Computed values

Formula	Symmetry	Case	Method	Remark	Theoretical minimum direct band gap [eV]	experiment
MgZn3S4	No. 156	-	DFT (LDA)	-	2.263	Zn0.75Mg0.25S (alloy, P63mc): band gap 3.95 eV (film, 300 K, optical transmission)
Ba3HfZr2O9	Cmmm	on the lattice of Ba3HfTi2O9	PBEsol+U	-	3.410	-
LiTaO3	C2/c	-	mBJ	-	5.624	LiTaO3 (R3c): smallest direct gap 4.9 eV (298 K)
α-gallium nitride	-	+1% biaxial strain in the (0001) plane	HSE06+D3(BJ)	-	2.858	unstrained GaN (P63mc): band gap 3.36 eV (300 K, direct)
titanium orthosilicate	No. 216	started as I-4	r2SCANh	-	5.718	-
HfZr3O8	I-42m	+1.5% uniaxial strain along [110], other dimensions held	DFT-PBEsol	-	4.075	-
MgCdZn2O4	No. 6	+3% biaxial strain in the (100) plane	DFT-PBE	-	0.808	-
WTiS2Se2	No. 187	-	GFN1-xTB (tight binding)	doubtful: the gap is so narrow that the bands may be crossed or inverted	0.282	-